compound  space group  functional  V/N [Å³/atom]  experiment
cubic cadmium monosulfide  F-43m  Stillinger-Weber (force field)  24.8  volume = 24.81 Å³/atom (diffraction)
CsTaTe3  P63/mmc  PET-OMat-S (machine-learned potential)  38.9  -
brookite (titanium(IV) oxide)  -  GGA-PBE  11.0  volume = 10.72 Å³/atom (diffraction)
CsRb3As4O8  Pm  PBE+D3(BJ)  20.2  -
ordered Ga0.5Al0.5Sb  R3m  GGA-PBE  30.1  -
AlInGa4N6  Cm  SevenNet-l3i5+D3(BJ) (machine-learned potential)  11.9  -
Hf3 S6 Se2 Sn1  C2/m  r²SCAN+D3(BJ)  23.5  -
Cd3 Mg3 S5 Se1  P31m  MACE-MPA-0 (machine-learned potential)  25.4  -
ditantalum pentoxide (Ta2O5)  Cm  GGA-PBEsol  12.7  Ta2O5 (Pmmm): volume = 12.73 Å³/atom (diffraction)
H1 In1 O2  Pmn21  GGA-PBE  10.4  volume = 9.80 Å³/atom (diffraction)
MoGeSi  I4mm  GGA-PBE  14.5  -
CdHgTe2  P3m1  GGA-PBEsol  34.5  -